Simulation summary

[r²SCAN] PdBi [C2/m]: V/N = 22.4 Å³ per atom [experiment: PdBi (P63/mmc): volume 22.04 Å³/atom (diffraction)]
[spin-polarised G0W0 from r2SCAN] elpasolite Rb2KFeF6: G0W0 quasiparticle energy of the lowest unoccupied d level measured from EC (r2SCAN start) = 0.00 eV